[DFT (r2SCAN)] monoclinic Ga2PAs [Cm]: calculated band gap = 1.56 eV [experiment: Ga2PAs (alloy, F-43m): band gap = 2.0 eV (300 K)]
[PW91] RuTiV2O8 [Imm2]: calculated band gap = 0.00 eV
[HSE06@PBE] monoclinic AlGa2InO6 [Cm], +1.5% biaxial strain parallel to (001), zero out-of-plane strain: calculated band gap = 3.87 eV
[optB88-vdW] tetragonal Al2LuLaO6 [P4/mmm], at a pressure of 2.5 GPa: calculated band gap = 3.18 eV
[HSE06@PBE] orthorhombic SrSi6N8 [Imm2], uniaxial [001] strain of -4.5%: calculated band gap = 4.77 eV [experiment: unstrained SrSi6N8 (Imm2): band gap = 3.6 eV (powder, diffuse reflectance edge)]
[DFT-PBEsol] orthorhombic Li5PS4Cl2 [Amm2], -1% (001) biaxial strain: calculated band gap = 2.56 eV
[DFT (r2SCAN)] orthorhombic Nb6SiC2N3 [Amm2], uniaxial [001] strain of -0.8%: calculated band gap = 0.00 eV
[DFT-PBE] rhombohedral InAlO3 [R-3c], +2% biaxial strain parallel to (0001), zero out-of-plane strain: calculated band gap = 1.66 eV
[HSE06@PBE] 2H-tin(IV) sulfide, +1% (0001) biaxial strain: calculated band gap = 1.94 eV [experiment: SnS2 (P-3m1): band gap = 2.22 eV (single crystal, n-type, grown by chlorine vapor transport)]
[revPBE] In3AlO6 [R3], +1.6% biaxial strain in the (0001) plane: calculated band gap = 1.47 eV
[DFT-PBE] tetragonal strontium lanthanum gallate [I4mm]: calculated band gap = 3.36 eV
[HSE06+D3(BJ)] monoclinic GeSi2N4 [Pm], uniaxial [010] strain of +2%: calculated band gap = 5.15 eV